## platinum zinc germanide PtZnGe2 (P-3m1, trigonal)
PET-OMAD-S (machine-learned potential) results
volume: 17.6 Å³ per atom

## SnGe2Te3 (P1, triclinic)
PET-OMat-S (machine-learned potential) results
volume: 30.2 Å³ per atom

## PbSi4CGe4 (R3m, rhombohedral)
r²SCAN results
volume: 21.0 Å³ per atom

## lanthanum manganese silicide LaMn2Si2 (I4/mmm, tetragonal)
GGA-PBEsol results
volume: 16.5 Å³ per atom
experimental value: volume = 17.96 Å³/atom (diffraction)

## Ga5SbSe2Te7 (P3m1)
r2SCAN+D3(BJ) results
volume: 26.7 Å³ per atom

## calcium barium hafnium oxide CaBaHf2O6 (P4/mmm, tetragonal)
SevenNet-l3i5+D3(BJ) (machine-learned potential) results
volume: 14.1 Å³ per atom

## Ga5InAs3Sb3 (Cm, monoclinic)
PBE+D3 results
volume: 27.7 Å³ per atom

## HfO2 (C2/m), -1.6% biaxial strain in the (100) plane
GGA-PBE results
volume: 14.4 Å³ per atom
experimental value: unstrained HfO2 (P21/c): volume = 11.53 Å³/atom (diffraction)

## TiSi4C5 (I-4m2)
GGA-PBE results
volume: 11.0 Å³ per atom

## iridium monosilicide (IrSi) (P2_13, cubic)
PET-MAD-S 1.6 (machine-learned potential) results
volume: 13.3 Å³ per atom
experimental value: IrSi (Pnma): volume = 13.99 Å³/atom (diffraction)

## titanium tantalum nitride TiTaN2 (P-6m2, hexagonal)
MACE-MPA-0 (machine-learned potential) results
volume: 10.0 Å³ per atom

## Ti3Pb intermetallic (P6_3/mmc, hexagonal)
GGA-PBEsol results
volume: 17.9 Å³ per atom

## cubic perovskite lead(II) titanate, at a pressure of 5 GPa
MACE-MPA-0+D3(BJ) (machine-learned potential) results
volume: 12.0 Å³ per atom
experimental value: PbTiO3 (P4mm) at ambient pressure: volume = 12.63 Å³/atom (diffraction)

## gallium aluminum phosphide Ga5AlP6 (P3m1, trigonal)
GGA-PBE results
volume: 20.9 Å³ per atom

## ordered SnS1.75Se0.25 (Pm, monoclinic)
PBE+D3(BJ) results
volume: 23.0 Å³ per atom

## lanthanum cobalt zirconium oxide La3Co5ZrO14 (P1, triclinic)
PBE+U results
volume: 13.5 Å³ per atom

## tin lead oxide SnPbO2 (Cmc2_1, orthorhombic), at a pressure of 1 GPa
rev-vdW-DF2 results
volume: 17.7 Å³ per atom

## B2PAs (Pm)
DFT-LDA results
volume: 12.4 Å³ per atom

## CoSc2SiAs4 (P-6m2, hexagonal)
PET-OMat-S (machine-learned potential) results
volume: 23.8 Å³ per atom

## ditantalum pentoxide (Ta2O5) (Cmmm, orthorhombic)
GGA-PBE results
volume: 14.2 Å³ per atom
experimental value: Ta2O5 (Pmmm): volume = 12.73 Å³/atom (diffraction)

## Rb2Cs2NCl (Pm, monoclinic)
DFT-LDA results
volume: 33.0 Å³ per atom

## Mn2Ir4HgGe (R-3m), +3% biaxial strain in the (0001) plane
GGA-PBE results
volume: 15.5 Å³ per atom

## tantalum tungsten nitride TaWN2 (P3m1, trigonal), (11-20) in-plane biaxial strain of +1%
GGA-PBE results
volume: 12.7 Å³ per atom

## SeS2 (C2), -2% biaxial strain in the (010) plane
PBE+D3(BJ) results
volume: 23.4 Å³ per atom

## barium hafnium nitride BaHfN2 (R3m, rhombohedral), (0001) in-plane biaxial strain of -2.4%
PET-MAD-S 1.6+D3(BJ) (machine-learned potential) results
volume: 18.6 Å³ per atom

## BiMnO2F2 (C2/c)
PBE+U results
volume: 14.4 Å³ per atom

## B20 cobalt monosilicide (P2_13, cubic)
GGA-PBEsol results
volume: 10.6 Å³ per atom

## NaCl-type indium monoarsenide
rSCAN results
volume: 22.9 Å³ per atom
experimental value: InAs (F-43m): volume = 27.79 Å³/atom (diffraction)

## Be3AlPBi2 (P-6m2, hexagonal), at a pressure of 4 GPa
SevenNet-0 (machine-learned potential) results
volume: 18.9 Å³ per atom

## HfPtS2Se2 (P3m1), +2% uniaxial strain along [1-100]
PBE+D3(BJ) results
volume: 21.9 Å³ per atom

## Mg3Sc (P63/mmc)
GGA-PBE results
volume: 25.8 Å³ per atom

## GeZnO2 (P4/nmm, tetragonal)
rev-vdW-DF2 results
volume: 15.0 Å³ per atom